Calculated properties

Calculations on PtYH₃ (Pm-3m) with PBEsol yield a net magnetic moment μ of 0.0 Bohr magnetons per atom.
With PBEsol, we obtain for AlB2-type lutetium diboride a direction-averaged CLTE (PBEsol, full QHA, T = 300 K) of 6.3 ×10⁻⁶ K⁻¹ and a PBEsol thermal expansion mode cancellation ratio −α_neg/α_pos at 300 K of 0.0 %.
With r²SCAN, we obtain for Li₂CaS₂O₈ (C2/c) a heat of formation of -2.2 eV/atom.
Calculations on Ni₆NbSc (Pmm2) with r²SCAN yield a width of the photon-energy interval showing hyperbolic behaviour of 0.00 eV, a chroma √(a*² + b*²) of 2, a L* of 81, a redness (a*) of -1, a yellowness (b*) of 2 and a lowest of the three principal plasma energies of 2.99 eV.
Calculations on MoTaB₂ (Amm2) with r²SCANh yield an average volume per atom of 11 Å³ per atom.
With HSE06, we obtain for YCuSe2 (P3m1) a calculated bandgap of 2.0 eV.
With r²SCAN, we obtain for Rh₂LaP₂ (P4/nmm) an average volume per atom of 17 Å³ per atom.
Calculations on LaPt5 (P6/mmm) with r²SCAN yield an average volume per atom of 19 Å³ per atom. As measured, it has a volume of 18.42 Å³/atom (diffraction).